Computed values

| crystal | symmetry | case | theory | remark | result | observed |
|---|---|---|---|---|---|---|
| 3C-silicon carbide | - | - | DFT (r2SCAN) | doubtful: it includes the strain energy of another functional's geometry | total energy with respect to the P63mc structure (form 1) -0.07 meV/atom | - |
| Rb4PtPdF12 | R-3m, no. 166 | -2.4% biaxial strain in the (0001) plane | rev-vdW-DF2 | - | volume per atom 17.0 Å³/atom | - |
| BeBi3PS4 | P-43m | - | DFT (PBE) | doubtful | effective mass of electrons 0.14 m₀ | - |
| SnMoS4 | Imma, no. 74 | at 0.5 GPa | DFT (PBEsol) | - | electronic DOS in a window of about ±0.4 eV centered on the Fermi energy 0.487 states/eV per atom | - |
| wurtzite gallium arsenide | - | -1.5% uniaxial strain along [11-20] | DFT (LDA) | - | volume per atom 22.1 Å³/atom | unstrained GaAs (F-43m): volume = 22.59 Å³/atom (diffraction) |
| K3ClBr2 | P3m1 | P3m1 order with 31% unlike pairs | PBE+D3(BJ) | doubtful: it includes the strain energy of another functional's geometry | total energy with respect to the P-6m2 configuration with 38% unlike-atom pairs 0.727 meV/atom | - |
| fcc Fe | Fm-3m | - | DFT (PBEsol) | not the ground state | net spin moment 0.43 Bohr magnetons per atom | Fe (fcc, Fm-3m): saturation moment per atom = 2.5 μB (film, metastable fcc, epitaxial, high-spin, lattice constant 3.65 A) |
| wurtzite gallium antimonide | - | - | PBE0 | - | calculated minimum direct energy gap 1.426 eV | GaSb (P63mc): band gap = 0.84 eV (nanostructure, monochromated valence EELS onset) |
| wurtzite indium antimonide | - | +2% biaxial strain in the (10-10) plane, other dimensions held | DFT (PBE) | - | average nearest-neighbor distance ⟨dNN⟩ 2.898 angstrom; shortest center-to-vertex distance in the Sb coordination polyhedron 2.898 angstrom; maximum first-shell Sb–neighbour separation r_max 2.929 angstrom | - |
| WAs2O7 | P21/c | +0.8% biaxial strain in the (010) plane | DFT (LDA) | - | volume per atom 13.7 Å³/atom | - |
| cubic PbVO3 | Pm-3m, no. 221 | - | DFT (PBEsol) | doubtful | maximum atom-resolved spin moment 0.317 Bohr magnetons | - |
| Ga3AlN2As2 | P3m1, no. 156 | - | TPSS | - | volume per atom 16.7 Å³/atom | - |
| Co3PdGeSi3 | Pm, no. 6 | - | MACE-MPA-0 (machine-learned potential) | - | softest optical mode frequency at q = 0 (negative if unstable) 115.1 cm^-1 | - |
| ScGa4BN6 | P3m1 | - | DFT (PBEsol) | - | calculated minimum direct energy gap 2.235 eV | - |
| SnSi3C2Ge2 | Pm, no. 6 | +3.6% shear strain between [001] and [010] | GFN1-xTB (tight binding) | doubtful: it relaxed to a cell whose proportions differ from the given one's by over 8% | calculated energy band gap 0.00 eV | - |
| tetragonal TlS | I4/mcm | - | PET-OMAD-S (machine-learned potential) | - | volume per atom 25.2 Å³/atom | volume = 25.76 Å³/atom (diffraction) |
| MoPtSi | F-43m, no. 216 | - | DFT (PBEsol) | - | softest optical mode frequency at q = 0 (negative if unstable) 219.8 cm^-1 | - |
| HfSeN2S | I-4m2 | - | DFT (LDA) | - | electronic DOS in a window of about ±0.2 eV centered on the Fermi energy 0.530 states/eV per atom | - |
| PbCdGeS4 | I-4, no. 82 | -1.2% biaxial strain in the (001) plane | PET-OMat-S (machine-learned potential) | - | total energy per atom referenced to zero strain 0.610 meV/atom; mean in-plane normal stress in the tension-positive convention -0.266 GPa | - |
| PtCuAl | I4mm | - | DFT (PBEsol) | - | heat of formation -0.58 eV atom⁻¹ | - |
| PbSiS4 | I-4, no. 82 | - | PET-OMat-S (machine-learned potential) | doubtful: it relaxed to a cell whose proportions differ from the given one's by over 8% | volume per atom 28.9 Å³/atom | - |
| InAlAsP | Pmm2 | - | PBE+D3(BJ) | - | volume per atom 24.2 Å³/atom | - |
| HfTiO4 (hafnium titanate) | Pc, no. 7 | - | hybrid DFT (HSE06) | - | calculated minimum direct energy gap 5.081 eV | - |
| Ti2AlN MAX phase | - | +1% biaxial strain in the (10-10) plane, other dimensions held | DFT (PBEsol) | - | average nearest-neighbor distance ⟨dNN⟩ 2.259 angstrom; shortest center-to-vertex distance in the N coordination polyhedron 2.065 angstrom; maximum first-shell N–neighbour separation r_max 2.074 angstrom | - |